Simulation summary

β-MoB2 (space group R-3m) by GGA-PBE => volume 9.2 Å³ per atom [experiment: MoB2 (P6/mmm): volume = 8.36 Å³/atom (diffraction)]
NiAs-type CoS (space group P63/mmc) by r²SCAN => spin polarisation of a current along its best direction 0.0 %, largest altermagnetic splitting 0.00 eV, mean altermagnetic splitting 0.000 eV, lead of the best altermagnetic order over the best other -150.7 meV per magnetic atom
SrLu₂BeO₅ (space group I4/mcm) by HSE => calculated band gap 6.19 eV
Cs₂Zn₃GaP₄ (space group C222) by r²SCAN => formation energy -0.46 eV per atom
CsAgCl₂ (space group Pmmm) by r²SCAN => net magnetic moment 0.00 μB per atom
CsNaSe (space group P4/nmm) by HSE => calculated least direct gap 3.22 eV
LuAlF6 (space group Fm-3m) by r²SCAN => calculated least direct gap 7.52 eV
K₅BeO₃I (space group Ima2) by HSE => calculated least direct gap 2.85 eV
Ra₂YPaO₆ (space group C2/m) by r²SCAN => formation energy -3.58 eV per atom
Ac₂BeSiO₆ (space group Fm3̄m) by PBE0 => band gap by PBE0 6.53 eV
Tl₂HfI₆ (space group P3̄) by HSE => calculated band gap 2.68 eV
BaVS₃ (space group Cmmm) by GGA-PBE => formation energy -1.29 eV per atom
Zn₂Mn₃OsO₈ (space group R3̄m) by r²SCAN => calculated band gap 0.00 eV
orthorhombic perovskite NaSbO₃ by GGA-PBEsol => formation energy -1.60 eV per atom
CoSb2O6 (space group P42/mnm) by r²SCAN+U => calculated band gap 1.18 eV [experiment: optical gap = 1.82 eV (powder, UV-visible spectroscopy)]
WAsOF₇ (space group P1̄) by r²SCAN+D4 => formation energy -2.58 eV per atom
SrOs₂O₆ (space group R32), element: Os by r²SCAN+U+V => mean U by linear response in r2SCAN 4.49 eV, mean V to the ligands by linear response in r2SCAN 1.37 eV
magnesite (MgCO3) (space group R-3c) by r²SCAN+U => net magnetic moment 0.00 μB per atom
BeTe (space group Pnma) by HSE => calculated least direct gap 2.57 eV [experiment: BeTe (F-43m): smallest direct gap = 4.2 eV]
Ni (space group Fm3̄m), ISPIN = 1 by r²SCAN => density 9.38 g/cm³, cohesive energy 4.53 eV/atom, states at Fermi level 3.42 per eV per atom [experiment: Ni (Fm-3m): density = 8.9 g/cm³ (fibre), cohesive energy = 102.8 kcal/mol (298 K)]
Rb3DyF6 (space group Fm-3m) by r²SCAN => volume 21.9 Å³ per atom
Se (space group R-3) by diffusion Monte Carlo on cohesion (with LDA's fixed nodes) => cohesive energy by diffusion Monte Carlo 2.45 eV per atom [experiment: Se (P3121): cohesive energy = 227.07 kJ/mol (atomisation enthalpy)]
V₂SiO₄ (space group Pnma) by r²SCAN+U => largest altermagnetic splitting 0.03 eV, mean altermagnetic splitting 0.002 eV, lead of the best altermagnetic order over the best other 0.2 meV per magnetic atom
ScNiSi₂ (space group Cmcm) by r²SCAN => density 4.51 g/cm³, energy above competing phases -11 meV/atom, cohesive energy 5.28 eV/atom, states at Fermi level 0.36 per eV per atom